[LDA] O8ScTa2Y (space group P2, monoclinic): cell volume per atom = 11.3 Å³ per atom
[rev-vdW-DF2] S4SnZr (space group Imma, orthorhombic): cell volume per atom = 23.7 Å³ per atom
[PBE+U] Ag2Cu2OS (space group Cmm2, orthorhombic): cell volume per atom = 19.1 Å³ per atom
[rVV10] α-GeS: cell volume per atom = 22.2 Å³ per atom [experimental value: volume 20.48 Å³/atom (diffraction)]
[PBEsol] A15 Ta3Au (space group Pm-3n): cell volume per atom = 17.3 Å³ per atom [experimental value: volume 17.78 Å³/atom (diffraction)]
[PET-OMat-S (machine-learned potential)] SSe7 (space group I4/mmm, tetragonal): cell volume per atom = 22.0 Å³ per atom
[PET-MAD-S 1.6+D3(BJ) (machine-learned potential)] BiITe (space group P3m1, trigonal): cell volume per atom = 37.9 Å³ per atom
[r²SCAN] ordered Sn0.5Si0.5O2 (space group I41md, tetragonal): cell volume per atom = 9.9 Å³ per atom
[rev-vdW-DF2] alpha-PbO2-type GeO2 (space group Pbcn, orthorhombic): cell volume per atom = 9.6 Å³ per atom [experimental value: GeO2 (P42/mnm): volume 9.26 Å³/atom (diffraction)]
[PBE] half-Heusler PtSbY: cell volume per atom = 24.2 Å³ per atom [experimental value: volume 23.05 Å³/atom (diffraction)]
[PET-MAD-S 1.6 (machine-learned potential)] wurtzite SZn: cell volume per atom = 19.6 Å³ per atom [experimental value: volume 19.81 Å³/atom (diffraction)]
[MACE-MPA-0+D3(BJ) (machine-learned potential)] YBi2O4Br (space group P4/mmm): cell volume per atom = 17.2 Å³ per atom [experimental value: volume 17.10 Å³/atom (diffraction)]
[PBEsol] zincblende AsGa (space group F-43m, cubic): cell volume per atom = 22.7 Å³ per atom [experimental value: volume 22.59 Å³/atom (diffraction)]
[r²SCAN] ordered NbAs1.5P0.5 (space group Cm, monoclinic): cell volume per atom = 17.7 Å³ per atom
[PET-OMat-S (machine-learned potential)] AlBeCo2 (space group Fm-3m, cubic): cell volume per atom = 10.3 Å³ per atom
[PBEsol] In (space group I4/mmm, tetragonal): cell volume per atom = 25.6 Å³ per atom [experimental value: volume 25.49 Å³/atom (diffraction)]
[PBEsol] CoNiSi4 (space group I41/amd): cell volume per atom = 12.6 Å³ per atom
[PBE] AsP3S12Zr2 (space group Pm, monoclinic): cell volume per atom = 26.2 Å³ per atom
[MACE-MPA-0 (machine-learned potential)] Ag3Hg3ScZr (space group Pm, monoclinic): cell volume per atom = 20.4 Å³ per atom
[r2SCAN+D3(BJ)] GeSSe (space group P3m1, trigonal): cell volume per atom = 21.1 Å³ per atom
[PBEsol] Fe3InIr4 (space group Pmmm, orthorhombic): cell volume per atom = 14.1 Å³ per atom
[r²SCAN] ordered CsYHgSe1.5S1.5 (space group Cm, monoclinic): cell volume per atom = 30.8 Å³ per atom
[PBE] ordered Ba0.5Sr0.5Zr0.5Ti0.5O3 (space group Pmmm, orthorhombic): cell volume per atom = 13.7 Å³ per atom
[PBEsol] 2H-BaMnO3 (space group P63/mmc, hexagonal) (remark: not the ground state): cell volume per atom = 13.4 Å³ per atom [experimental value: volume 13.54 Å³/atom (diffraction)]